Simulation summary

Crystal	Symmetry	System	Method	Remark	Result	observed
orthorhombic ordered Ta0.5Nb0.5As0.5P0.5	Imm2, orthorhombic	(010) surface plane, 5.1 Å film	r2SCAN	-	average distance from each atom to its closest neighbor 2.506 angstrom; slab thickness between the outermost nuclei 3.338 angstrom; shortest interatomic contact 2.448 angstrom	-
cubic RbBr	Pm-3m, cubic	(110) surface plane, 22.4 Å film	PBE+D3(BJ)	-	electron affinity (EA) 1.28 eV	-
trigonal MoSeTe	P-3m1, trigonal	two-dimensional crystal, 3 layers	PET-OMAD-S+D3(BJ) (machine-learned potential)	-	cleavage energy 0.98 J/m^2	-
beta-LiAg	Pm-3m, cubic	(110) surface plane, 4.4 Å film	PBEsol	doubtful	DOS within ~0.2 eV of EF 0.320 states/eV per atom	-
tetragonal KHF2	I4/mcm, tetragonal	-	PBE+D3	-	volume per atom 13.9 A^3/atom	volume = 13.68 Å³/atom (diffraction)
TiO2	-	slab model of the (110) surface, about 10 Å thick, with S for the outermost O	PBE	-	work function φ 5.75 eV	-
orthorhombic ordered Sn0.5Ge0.5Se	Pmc21, orthorhombic	-	rev-vdW-DF2	-	heat of formation -0.35 eV/atom	-
monoclinic Th3B2C3	P2/m, monoclinic	B-site O (O_B), 1 in 8	r2SCAN	-	cell length a 3.746 angstrom; b lattice parameter 3.780 angstrom; lattice constant c 9.231 angstrom; average distance from the impurity site to its closest neighbour 1.390 angstrom; ΔV/V (per-atom volumes) -0.821 %	-
orthorhombic PdNiSi2	Pmn21, orthorhombic	(100) surface plane, 11.9 Å film	PBE	-	DOS within ~0.2 eV of EF 0.381 states/eV per atom	-
PdNiGe2	P21/m	(010) surface, 7.0 Å film	vdW-DF	-	work function φ 4.37 eV	-
tetragonal RhNiAl2	P4/mmm, tetragonal	(110) surface plane, 8.3 Å film	r²SCAN+rVV10	-	theoretical band-gap energy 0.00 eV	-
orthorhombic HfSiO4	Cmmm, orthorhombic	(010) surface plane, 9.8 Å film	LDA	-	ionization energy 7.09 eV	-
AuCu3-type LuGa3	-	(111) surface plane, 9.6 Å film	LDA	doubtful: it includes the strain energy of another functional's geometry	γ_surf 1.25 J/m^2	-
tetragonal ordered Sc0.25Ga0.25Al0.5N	P4mm, tetragonal	(110) surface plane, 4.3 Å film	PBE	-	ionization energy 4.16 eV	-
YTaO4	P21	neutral Y interstitial, 24-atom cell	RPBE	-	total magnetization of the cell 1 μB; largest on-site spin moment 0.360 μB	-
alpha-CdSO4	-	(100) surface plane, 9.9 Å film	PBEsol	-	ionization energy 7.46 eV	-
TaCr2	P63/mmc	neutral H interstitial, 36-atom cell	PBEsol	-	maximum host-atom displacement 0.069 angstrom	-
MnBi	P63/mmc	(11-20) surface, 8.6 Å film	PBE	-	work function φ 4.15 eV	-
orthorhombic Mg2InSn	Cmmm, orthorhombic	Mg-site Pb (Pb_Mg), 6.25% Pb	PBE+D3(BJ)	doubtful: the k-mesh, or the interpolation on it, may be too coarse	DOS within ~0.4 eV of EF 0.409 states/eV per atom	-
hexagonal Sc2AgTiN4	P-6m2, hexagonal	-	PBEsol	-	DOS within ~0.4 eV of EF 0.213 states/eV per atom	-
monoclinic ordered GeSb2Se1.5Te2.5	Cm, monoclinic	two-dimensional crystal, 1 layer	HSE06@PBE	-	theoretical band-gap energy 0.58 eV	-
Sb4Se3Te3	C2/m	Cl substituting for Se (6-fold site), 8.33% Cl	r²SCAN+rVV10	-	cell length a 20.18 angstrom; b lattice parameter 4.170 angstrom; lattice constant c 7.269 angstrom; average nearest-neighbor distance at the 6-coordinate dopant site 3.151 angstrom; ΔV/V (per-atom volumes) 1.177 %	-
TiSnSe4	P2/m	sheet, 1 layer	PBE+D3(BJ)	-	DOS within ~0.2 eV of EF 0.214 states/eV per atom	-
rhombohedral ordered NaTa0.5Nb0.5O3	R-3, rhombohedral	neutral Na-on-Nb antisite (Na_Nb), 40-atom cell, from the pure elements	PBE	-	E_form 13.20 eV	-